First-principles data

formula & space group & system & theory & remark & result & expt. \\
\hline
orthorhombic IrCu$_3$ & Pmm2 & - & AM05 & doubtful & Fermi velocity averaged over the Fermi surface 3.666 10⁵ m/s & - \\
tetragonal PtAu & P4/mmm & 1 + 1 superlattice & r2SCAN+SOC & - & c-axis resistivity scaling figure of merit (ρ$_{0λ}$) 10.56 10⁻¹⁶ Ω m² & - \\
RuMn & R-3m & on the lattice of NiMn & r²SCAN & without LO-TO splitting & highest optical phonon frequency at Γ 264 cm⁻¹ & - \\
HfNbSi2C4 & P3m1 & - & HSE06 & - & calculated bandgap 0.00 eV & - \\
orthorhombic TaS$_2$F & Imma & - & SevenNet-0 (machine-learned potential) & without LO-TO splitting & highest optical phonon frequency at Γ 575 cm⁻¹ & - \\
tetragonal ordered Mg$_{0.2}$Cd$_{0.8}$O & I4/m & +1% biaxial strain in the (100) plane & r²SCAN & without LO-TO splitting & highest optical phonon frequency at Γ 447 cm⁻¹ & - \\
monoclinic K$_2$Li$_2$ThO$_4$ & C2/m & -0.75% biaxial strain in the (001) plane & M08-SO & - & calculated lowest direct band-gap energy E$_{dir}$ 6.736 eV & - \\
monoclinic Zn$_4$AsPN$_6$ & Cm & -1% biaxial strain in the (010) plane & r²SCAN & - & atomic volume 10.8 Å^3/atom & - \\
monoclinic Pb$_7$Sn$_3$ & C2/m & on the lattice of In7Sn3 & SevenNet-0 (machine-learned potential) & doubtful: it relaxed to a cell whose proportions differ from the given one's by over 8% & lowest zone-centre optic mode frequency (negative when imaginary) 16.11 cm⁻¹ & - \\
orthorhombic PdAu$_5$ & Cmmm & - & r2SCAN+rVV10 & - & formation energy per atom -0.07 eV/atom & - \\
TeS2 & C2 & - & rVV10 & doubtful: it relaxed to a cell whose proportions differ from the given one's by over 8% & lowest zone-centre optic mode frequency (negative when imaginary) 133.4 cm⁻¹ & - \\
Au3Ag2In & P-6m2 & - & LDA & - & DOS within ~0.2 eV of E$_F$ 0.266 states/eV per atom & - \\
trigonal GaAl$_2$N$_3$ & P3m1 & - & PBEsol on HSE06 bands + SOC & - & direction-averaged μ$_e$ at 300 K 514.4 cm² V⁻¹ s⁻¹; 300 K electron mobility parallel to the basal plane 506.4 cm² V⁻¹ s⁻¹; electron mobility μ$_e$ in the c direction at 300 K 530.3 cm² V⁻¹ s⁻¹; μ$_e$ along the stress axis at 300 K 530.3 cm² V⁻¹ s⁻¹; average electron mobility perpendicular to the stress at 300 K 506.4 cm² V⁻¹ s⁻¹; orientation-averaged mobility of holes at 300 K 34.50 cm² V⁻¹ s⁻¹ & - \\
tetragonal TaVPt$_2$Al$_2$ & P-4m2 & - & SCAN & - & formation energy per atom -0.91 eV/atom & - \\
trigonal Hf$_2$W$_3$CN$_4$ & P3m1 & - & PBEsol & - & DOS within ~0.2 eV of E$_F$ 0.346 states/eV per atom; G$_{Hill}$ 213.2 GPa; E$_{Hill}$ 528.1 GPa; elastic tensor component C$_{11}$ 621.1 GPa; elastic tensor component C$_{12}$ 187.0 GPa; elastic tensor component C$_{13}$ 170.6 GPa & - \\
Ag2HgGeSe2Te2 & Fmm2 & -3% uniaxial strain along [100] & PET-MAD-S 1.6 (machine-learned potential) & - & atomic volume 29.2 Å^3/atom & - \\
orthorhombic Ga & Cmcm & at 9 GPa & LDA+SOC & - & DOS within ~0.2 eV of E$_F$ 0.326 states/eV per atom; Fermi velocity averaged over the Fermi surface 14.20 10⁵ m/s & - \\
NiCd2Zn3O6 & R3 & - & LDA & - & calculated bandgap 0.00 eV & - \\
tetragonal HgCd$_2$S$_3$ & I-4m2 & - & PET-OMAD-S (machine-learned potential) & - & elastic tensor component C$_{44}$ 24.30 GPa; Poisson's ratio ν$_H$ in the Hill approximation 0.378; speed of sound (longitudinal, polycrystalline) 3.739 km s⁻¹; aggregate shear-wave velocity V$_S$ 1.657 km s⁻¹; Debye temperature Θ$_D$ from the average sound velocity 190.6 K & - \\
monoclinic In$_4$Ga$_2$AlAsSb$_6$ & Cm & - & PBEsol & - & speed of sound (longitudinal, polycrystalline) 3.841 km s⁻¹; aggregate shear-wave velocity V$_S$ 2.126 km s⁻¹; Debye temperature Θ$_D$ from the average sound velocity 224.5 K & - \\
Sc2HfS4 & Cmmm & - & vdW-DF2 & - & DOS within ~0.2 eV of E$_F$ 0.514 states/eV per atom & - \\
tetragonal Ti$_2$FeIr$_2$PdAl$_2$ & P-4m2 & +1% biaxial strain in the (001) plane & r²SCAN & - & DOS within ~0.2 eV of E$_F$ 0.430 states/eV per atom; near-E$_F$ spin polarization 25.65 %; max. atomic spin moment m$_s$ 1.672 Bohr magnetons; total energy per atom referenced to zero strain 1.088 meV/atom; mean biaxial stress (tension positive) 0.805 GPa & - \\
tetragonal KMgSb & P4/nmm & - & PET-OMAD-S (machine-learned potential) & - & atomic volume 31.1 Å^3/atom & volume = 31.65 Å³/atom (diffraction) \\
trigonal Ga$_3$PSb$_2$ & P3m1 & - & GAM & - & atomic volume 27.8 Å^3/atom & - \\